Computed values

At the SCAN level, In2Ge2Te7 (Fd-3m) shows a calculated band gap of 0.00 eV.
At the r2SCAN level, LaScO3 (P-6m2) (on the lattice of LaYO3) shows a calculated band gap of 1.92 eV. Measurements on unstrained LaScO3 (Pnma) find a band gap of 6.0 eV (onset of optical conductivity).
At the DSH level, LiAgTe (No. 67) shows a calculated band gap of 3.10 eV.
According to OFR2, NiAl (No. 59) has a calculated band gap of 0.00 eV. When NiAl (CsCl structure, Pm-3m) is measured, the band gap is 0 eV (metallic, no gap).
At the HSE06 level, RbSiH$_{2}$ (No. 5) shows a calculated band gap of 2.91 eV.
At the PBEsol level, Sc3Ti3Ru2Al4 (I4/mmm) (+4.5% shear strain between [100] and [001]) shows a calculated band gap of 0.00 eV.
According to LDA, B$_{3}$As$_{2}$Sb (No. 44) has a calculated band gap of 0.95 eV.
According to HSE06, Zr$_{6}$CN$_{5}$ (No. 162) has a calculated band gap of 0.00 eV.
According to HSE06+D3(BJ), In$_{3}$GaSe$_{4}$ (No. 160) ((0001)-plane biaxial strain: +1.5%) has a calculated band gap of 0.79 eV.
At the HSE06 level, BaBO3 (P1) (at 1.5 GPa) shows a calculated band gap of 5.33 eV.
According to PBEsol+SOC, DyAu3Ga2 (P6/mmm) has a calculated band gap of 0.00 eV.
At the LC-ωPBE level, SrAl$_{2}$Te$_{4}$ (No. 125) shows a calculated band gap of 6.32 eV.